Simulation summary

As measured, MnBi (P63/mmc) has a saturation moment per atom of 1.92 μB (NiAs type, low-temperature phase). When manganese bismuthide (P63/mmc) is calculated with PBE, the net magnetic moment μ is 1.75 μB/atom.
We ran r2SCAN on Ca2Pd2Zn (Immm) and found that its electrical resistivity due to phonon scattering at 300 K in the direction of highest conductivity, calculated with r²SCAN is 6.34 μΩ·cm, its maximum-to-minimum directional resistivity ratio from the r²SCAN functional is 1.92, its Ziman resistivity ρe-ph at T = 77 K (r²SCAN) is 1.69 μΩ·cm, its phonon-limited temperature coefficient of resistivity α (r2SCAN, 300 K) is 0.351 % per K, its Drude relaxation time at 300 K (r2SCAN) is 19.7 fs and its plasma energy ħω_p (r2SCAN) is 5.22 eV.
When K3NaF4 (Fmm2) is calculated with r2SCAN, the enthalpy of formation is -2.90 eV per atom.
We ran HSE06 on In2ZrBr6 (P4/mnc) and found that its theoretical smallest direct gap is 2.92 eV.
We ran r²SCAN+rVV10 on BiBrF2 (P-3m1) and found that its theoretical Eg is 2.43 eV.
When Zr2BBi (P63/mmc) is calculated with PBEsol, the ρ is 8.64 g/cm3 and the total density of states (TDOS) at EF is 0.48 per eV per atom.
When Ba3Sn2S (Cmmm) is calculated with r2SCAN, the enthalpy of formation is -1.30 eV per atom.
We ran r2SCAN on LaB2N (Cmmm) and found that its ρ is 5.85 g/cm3, its cohesive energy is 6.26 eV per atom and its total density of states (TDOS) at EF is 0.19 per eV per atom.
We ran PBE on NaCu2P2 (I4/mmm) and found that its enthalpy of formation is -0.31 eV per atom.
We ran r2SCAN on ordered Cd0.2Zn0.8S (P3m1) and found that its maximum directional lattice thermal conductivity at 300 K from the Boltzmann transport equation with r2SCAN is 12.39 W m⁻¹ K⁻¹, its mean free path above which phonons carry half of the heat at 300 K (Boltzmann transport, r²SCAN) is 127.9 nm, its Tr(κL)/3 of the isotopically pure material at 300 K (BTE, r2SCAN functional) is 11.52 W m⁻¹ K⁻¹ and its proportion of heat-carrying phonon scattering due to four-phonon interactions in an r2SCAN BTE calculation at 300 K is 19 %.
When Cu3Zr5Te12 (P2/m) is calculated with r2SCAN, the enthalpy of formation is -0.78 eV per atom.
We ran r²SCAN, from the optical spectrum on KGa2Sn2 (I4/mmm) and found that its Drude plasma frequency is 5.82 eV.
When ZrS3 (P21/m) is measured, the hole mass is 0.49 m_e (along a, nano-ARPES). We ran r²SCAN+rVV10, averaged at 300 K on zirconium trisulphide (P21/m) and found that its average hole effective mass is 0.99 m_0.
We ran PBEsol on Ba2NiVS6 (P-3m1) and found that its net magnetic moment μ is 0.00 μB/atom.
We ran the Bethe-Salpeter equation (on r²SCAN's bands) on LiPS2 (C2/c) and found that its lowest singlet exciton binding energy from the Bethe–Salpeter equation is 0.626 eV, its first bright exciton energy above S1 is 0.000 meV, its total oscillator strength of the first bright excitonic transition is 0.90 per nm³, its oscillator strength of the first bright exciton along its strongest polarization direction is 2.7 per nm³ and its energy of the lowest singlet exciton relative to the lowest triplet is 220.3 meV.
When alpha-BeI2 (Ibam) is calculated with r²SCAN+rVV10, the electron effective mass is 0.89 m_0.